Q: What does HSE06@PBE give for Zn6S3SeTe2 (P3m1)?
A: The calculated E_gap is 1.23 eV.

Q: What does r²SCAN give for RuGa (Pnma) (same cell size and shape as AuGa)?
A: The calculated E_gap is 0.00 eV.

Q: What does HSE give for InGa2YN4 (P-42m)?
A: The calculated E_gap is 2.04 eV.

Q: What does HSE03 give for SbTaC2 (R3m)?
A: The calculated E_gap is 1.01 eV.

Task: estimate the LDA result for K2TaBiO6 (Fm-3m) (same cell size and shape as K2TaNbO6).
Answer: calculated E_gap 1.38 eV

Q: What does TPSS give for ZrWMo2S8 (Pmm2) (+2% uniaxial strain along [100])?
A: The calculated E_gap is 0.00 eV.

Task: estimate the GGA-PBEsol result for LuVHg (Fmm2) (-1% (010) biaxial strain).
Answer: calculated E_gap 0.00 eV

Q: What does r²SCAN give for AuAg2CuIn12 (Pmm2) (pressurized to 1 GPa)?
A: The calculated E_gap is 0.00 eV.

Q: What does r²SCAN give for HfZrSe4 (C2/m) ([010], [001] shear strain component = +6.75%)?
A: The calculated E_gap is 0.15 eV.

Q: What does HSE give for AgAlO2 (I4mm) (pressurized to 8 GPa)?
A: The calculated E_gap is 0.00 eV.
Measurements on AgAlO2 (β, cristobalite type) at ambient pressure find a band gap of 2.83 eV.

Q: What does LDA (VWN) give for RuCoPtAg (Pmmm) (pressurized to 3 GPa)?
A: The calculated E_gap is 0.00 eV.

Q: What does LDA give for CoNi3Ge4 (Pm)?
A: The calculated E_gap is 0.00 eV.

Q: What does LDA give for W6RhPt (P4/mmm)?
A: The calculated E_gap is 0.00 eV.

Task: estimate the GGA-PBEsol result for PdPtSn8 (C222) (+1.5% axial strain in the [100] direction).
Answer: calculated E_gap 0.00 eV

Task: estimate the r2SCAN+rVV10 result for TiNb3O8 (Immm) (-1% (001) biaxial strain).
Answer: calculated E_gap 0.00 eV

Q: What does r²SCAN give for infinite-layer SrCuO2?
A: The calculated E_gap is 0.00 eV.
Experimentally, SrCuO2 (phase not stated) has an optical gap of 1.8 eV (charge-transfer gap).

Q: What does LDA give for PbSi11 (P3m1) (same cell size and shape as GeSi11)?
A: The calculated E_gap is 0.00 eV.

Q: What does GGA-PBEsol give for MgCdZnO3 (Imm2)?
A: The calculated E_gap is 0.81 eV.

Task: estimate the HSE result for ZrGe2SiO8 (Cmm2).
Answer: calculated E_gap 4.12 eV

Task: estimate the HSE06@PBE result for HgZnS2 (R3m).
Answer: calculated E_gap 1.28 eV

Task: estimate the GGA-PBE result for MgZnO2 (P3m1) (+1.6% strain along [0001], no Poisson relaxation).
Answer: calculated E_gap 1.51 eV
When Mg0.5Zn0.5O (alloy) is measured, the band gap is 4.5 eV (film, metastable solid solution).

Q: What does PBE+D3(BJ) give for ZrSeTe (R3m) (same cell size and shape as MoSeTe)?
A: The calculated E_gap is 0.00 eV.

Task: estimate the HSE result for YSc2InN4 (I4/mmm).
Answer: calculated E_gap 1.65 eV

Task: estimate the GGA-PBEsol result for PdIn (P3m1).
Answer: calculated E_gap 0.00 eV
In the lab, PdIn (B2, Pm-3m) shows a band gap of 0 eV (a metal, no gap).

Q: What does GGA-PBEsol give for WMo3N4 (P6_3mc) (pressurized to 2.5 GPa)?
A: The calculated E_gap is 0.00 eV.

Q: What does mBJ give for Sc2GaAlN4 (Pmm2)?
A: The calculated E_gap is 2.33 eV.

Q: What does RPBE give for SbTaCl8 (Cmmm) (pressurized to 1.5 GPa)?
A: The calculated E_gap is 1.03 eV.

Task: estimate the PBE+D3(BJ) result for CaBrCl (P2/m).
Answer: calculated E_gap 4.65 eV

Task: estimate the LDA result for CaSn2ZnO4 (P4mm).
Answer: calculated E_gap 1.49 eV

Q: What does GGA-PBE give for BaCaZrSnO6 (F-43m)?
A: The calculated E_gap is 3.88 eV.

Task: estimate the PBE+D4 result for RbLi2Sb (Fm-3m).
Answer: calculated E_gap 1.16 eV

Task: estimate the HSE result for MgSnN2 (P3m1) (pressurized to 16 GPa).
Answer: calculated E_gap 1.23 eV
As measured, MgSnN2 (alloy, Fm-3m) at ambient pressure has a band gap of 2.3 eV.